{"formula": "Mn5Si3-type Zr5Si3", "sg": "P63/mcm", "observed": "volume = 18.71 Å³/atom (diffraction)", "xc": "r2SCAN+D4", "volume per atom [Å^3/atom]": 19}
{"formula": "Pt2Si", "sg": "I4/mmm", "observed": "volume = 15.49 Å³/atom (diffraction)", "xc": "BEEF-vdW", "volume per atom [Å^3/atom]": 16}
{"formula": "NaCl-type SrO", "observed": "a = 5.16 Å (cubic)", "xc": "optB86b-vdW", "unit-cell edge length a [Å]": 5.154}
{"formula": "pyrite-type MnTe2", "sg": "Pa-3", "observed": "formation enthalpy = -30 kcal/mol (298 K)", "xc": "optB88-vdW", "formation energy [eV atom⁻¹]": -0.1}
{"formula": "KTP-type RbTiO(PO4)", "xc": "rVV10", "formation energy [eV atom⁻¹]": -2.7}
{"formula": "LiZnPO4", "sg": "Cc", "xc": "HSE06+D3", "remark": "of the electrons alone, at long wavelengths", "refractive index (RI)": 1.58, "double refraction": 0.0110}
{"formula": "BaZnP2O7", "sg": "P-1", "xc": "PBE", "unit-cell edge length a [Å]": 5.377, "b [Å]": 7.612, "unit cell dimension c [Å]": 7.666, "unit cell angle ∠(b, c) [degrees]": 102.79, "lattice parameter β [degrees]": 93.55, "γ [degrees]": 94.00}
{"formula": "mullite-type BiMn2O5", "xc": "RPBE", "formation energy [eV atom⁻¹]": -1.5}
{"formula": "magnesiochromite (MgCr2O4)", "observed": "a = 8.32 Å (cubic spinel, 20 K, synchrotron x-ray powder diffraction)", "xc": "r2SCAN0", "unit-cell edge length a [Å]": 8.294}
{"formula": "K2Mg(CO3)2", "sg": "R-3m", "xc": "r2SCAN", "cohesive energy (Ec) [eV atom⁻¹]": 5.30}
{"formula": "A15 V3Ir", "sg": "Pm-3n", "observed": "volume = 13.70 Å³/atom (diffraction)", "xc": "PBE", "volume per atom [Å^3/atom]": 14}
{"formula": "Ca5(BO3)3F", "sg": "Cm", "observed": "a = 8.129, b = 16.051, c = 3.539 Å (diffraction structure determination, on the paper's own axes)", "xc": "revPBE", "unit-cell edge length a [Å]": 8.258, "b [Å]": 16.384, "unit cell dimension c [Å]": 3.612, "lattice parameter β [degrees]": 100.88}
{"formula": "corundum-type V2O3", "observed": "ordered moment = 1.2 μB (for V)", "xc": "optB86b-vdW", "m_spin(V) [μ_B]": 1.07}
{"formula": "PbVO3Cl", "sg": "Pnma", "case": "on the r2SCAN+rVV10 structure", "observed": "band gap = 2.25 eV (powder, diffuse reflectance)", "xc": "PBE0", "calculated bandgap [eV]": 3.9}
{"formula": "Y5Pb3", "sg": "P63/mcm", "xc": "r2SCAN", "total magnetic moment per atom [Bohr magnetons per atom]": 0.1}
{"formula": "antiferroelectric orthorhombic PbHfO3", "xc": "r2SCAN+rVV10, corrected for spin-orbit coupling", "formation energy [eV atom⁻¹]": -2.8}